Computed values

Li2NiMn3O8 in R-3m, +1% biaxial strain in the (0001) plane, other dimensions held by r2SCAN meta-GGA (remark: not the ground state) -> largest single-site spin moment (m_max) 2.595 Bohr magnetons [measured: unstrained LiNi0.5Mn1.5O4 (cation-ordered cubic spinel, P4332): ordered moment = 2.8 μB (for Mn, 5 K, neutron powder diffraction)]
NbTaTi2Si4 in Pmm2 by DFT (PBEsol) -> density 6.744 g/cm³, nearest-neighbor distance averaged over all atoms 2.585 angstrom, lattice constant a 3.524 angstrom, b-axis length 7.537 angstrom, c 4.467 angstrom, average Nb-site bond length (12 nearest neighbors) 2.787 angstrom
Pb2MgMoO6 in Fm-3m by revPBE+U -> mean atomic volume 13.3 Å^3/atom
PdAu2In3 in P3m1 by DFT (PBEsol) (remark: doubtful) -> electronic DOS in a window of about ±0.2 eV centered on the Fermi energy 0.310 states/eV per atom
half-Heusler HfCoBi by WC -> mean atomic volume 19.2 Å^3/atom
RbAgO in I4/mmm, -1.5% equibiaxial strain in (100), other strain components zero by WC -> harmonic average of the effective mass of holes over crystal directions 3.339 m₀, elastic strain energy 2.276 meV atom⁻¹, average in-plane stress (σxx + σyy)/2 (tensile > 0) -1.089 GPa
PtNiSi2 in Pmn21, +1.5% uniaxial strain along [010] by DFT (PBEsol) -> mean atomic volume 13.5 Å^3/atom
SrPtZn in Ima2 by SevenNet-l3i5 (machine-learned potential) -> Voigt–Reuss–Hill shear modulus 16.82 GPa, Young's modulus (Voigt–Reuss–Hill average) 46.24 GPa, Poisson's ratio (Voigt–Reuss–Hill average) 0.375, aggregate compressional wave velocity VP 3.140 km s⁻¹, vt (polycrystal) 1.405 km s⁻¹, θD^el 166.9 K